1. Pb$_{3}$TeSe$_{2}$(10$\bar{1}$2) (space group P$\bar{3}$m1): band alignment in G0W0 (on r2SCAN's bands) (remark: about 0.5 eV less on a face of like energy) IP (G0W0) 5.20 eV, EA (G0W0) 4.24 eV, VBO for holes coming from GaAs (G₀W₀, most stable face) -0.54 eV, G0W0 barrier min(Φ$_{e}$, Φ$_{h}$) for injection from GaAs -0.54 eV
2. CuMoO$_{4}$-III(101): r2SCAN+U E$_{surf}$ 0.6 J/m^2
3. In$_{2}$Ta$_{2}$NbSe$_{6}$ (space group R32): r2SCAN+rVV10 modulus of rigidity 33 GPa, modulus of elasticity 79 GPa
4. Cu6Sn5 (space group C2/c): r2SCAN+rVV10 density ρ 8.46 g cm⁻³, energy relative to the most stable decomposition products 7 meV per atom, E$_{coh}$ 3.84 eV per atom, Fermi-level density of states 0.30 per eV per atom [measured: Cu6Sn5 (NiAs type, P63/mmc): density = 8.28 g/cm³]
5. Ni$_{5}$ZnGa$_{2}$(010) (space group Cmmm), non-spin-polarized: r2SCAN E$_{surf}$ 2.1 J/m^2
6. V$_{4}$Zn$_{5}$(100) (space group I4/mmm): r2SCAN E$_{surf}$ 1.8 J/m^2
7. Ni$_{2}$SiO$_{4}$ (space group Fd$\bar{3}$m): r2SCAN+U largest local moment 1.70 μB, net magnetization 0.00 T, lowest energy among non-FM spin configurations, referenced to FM -2 meV per magnetic atom [measured: Ni2SiO4 (Pnma): ordered moment = 2.03 μB (for Ni, 2 K, neutron powder diffraction)]
8. ordered Mg$_{0.5}$Zn$_{0.5}$ (space group Pmma): r2SCAN calculated band gap 0.0 eV [measured: band gap = 0 eV (oP4 (AuCd type), a metal, no gap)]
9. chalcopyrite MgSnAs2 (space group I-42d): HSE06+D3 calculated band gap 1.5 eV
10. ScTi3N4 (space group R-3m): r2SCAN atomic volume 10 A^3/atom
11. Pb$_{3}$TiO$_{5}$ (space group P2$_{1}$/m): HSE06 calculated band gap 2.8 eV
12. SrMg$_{2}$(PO$_{4}$)$_{2}$ (space group P$\bar{3}$): HSE06 net magnetic moment μ 0.0 μ_B/atom
13. Sc$_{6}$Cu$_{2}$Ga (space group Immm): r2SCAN atomic volume 20 A^3/atom
14. Ti$_{2}$AlN(10$\bar{1}$0) (space group P6$_{3}$/mmc): the study of adsorption in HSE06+D4 (starting from r2SCAN's structures) adsorption energy ΔE_H calculated with HSE06+D4 -0.95 eV, adsorption energy ΔE_N calculated with HSE06+D4 -2.06 eV, HSE06+D4 adsorption energy difference (H minus N) 1.11 eV
15. Pr$_{3}$Si$_{2}$S$_{8}$Br (space group C2/c): HSE06 (remark: 4f levels left out) calculated E$_{g}$ (direct) 3.71 eV, bandgap calculated with spin–orbit coupling (SOC) 3.64 eV
16. NiZnGa (space group P4$_{2}$/mmc): r2SCAN+rVV10 density ρ 7.36 g cm⁻³, energy relative to the most stable decomposition products 58 meV per atom, E$_{coh}$ 3.49 eV per atom, Fermi-level density of states 0.37 per eV per atom
17. Y$_{2}$Ir$_{6}$B (space group Fm$\bar{3}$m): r2SCAN density ρ 16.15 g cm⁻³, energy relative to the most stable decomposition products -9 meV per atom, E$_{coh}$ 7.06 eV per atom, Fermi-level density of states 0.40 per eV per atom
18. La$_{15}$Cu$_{16}$AlO$_{48}$ (space group R3): r2SCAN+U largest local moment 0.80 μB, net magnetization 0.00 T
19. LiBa4CuO4(CO3)2 (space group I-42m): r2SCAN density ρ 5.27 g cm⁻³, energy relative to the most stable decomposition products -27 meV per atom, E$_{coh}$ 5.50 eV per atom
20. Ti3Pd7 (space group C2/m), (20-1) surface: r2SCAN E$_{vac}$ − E$_{F}$ 4.3 eV
21. K$_{2}$CeO$_{3}$ (space group C2/m): r2SCAN bulk modulus B$_{0}$ 66 GPa
22. NiGeSb (space group Pbca): r2SCAN density ρ 7.85 g cm⁻³, energy relative to the most stable decomposition products 44 meV per atom, E$_{coh}$ 3.83 eV per atom, Fermi-level density of states 0.18 per eV per atom
23. CeNi$_{4}$Al (space group Cmmm): r2SCAN average formation energy E$_{f}$ for a vacancy set 1.54 eV
24. IrP3O9 (space group P-1): HSE06 smallest HSE06 direct gap between the first and second conduction bands near the band edge (up to 5 eV) 0.11 eV
25. CaAuBi (space group F-43m): r2SCAN bulk modulus B$_{0}$ 58 GPa
26. BiPt2O4 (space group P-1): r2SCAN density ρ 11.96 g cm⁻³, energy relative to the most stable decomposition products 27 meV per atom, E$_{coh}$ 4.41 eV per atom, Fermi-level density of states 0.17 per eV per atom
27. LiSbTeO$_{6}$ (space group P$\bar{3}$1c): r2SCAN net magnetic moment μ 0.0 μ_B/atom
28. Fe$_{6}$AlSn (space group P4/mmm): r2SCAN average formation energy E$_{f}$ for a vacancy set 0.80 eV
29. Rb$_{2}$Ca$_{2}$Si$_{3}$O$_{9}$ (space group Pc): r2SCAN+rVV10 modulus of rigidity 29 GPa, modulus of elasticity 76 GPa
30. Ba$_{4}$GeAs$_{4}$ (space group P$\bar{4}$3n): r2SCAN E$_{form}$ -1.2 eV per atom
31. ErFe2Co3 (space group P6/mmm): r2SCAN RMS Fermi velocity v$_{F}$,rms 4.67 10⁵ m/s, a-axis plasma frequency 4.30 eV, plasma energy along the b direction 4.30 eV, unscreened plasma frequency along c 4.47 eV
32. CaCu5-type ThIr$_{5}$: r2SCAN E$_{form}$ -0.5 eV per atom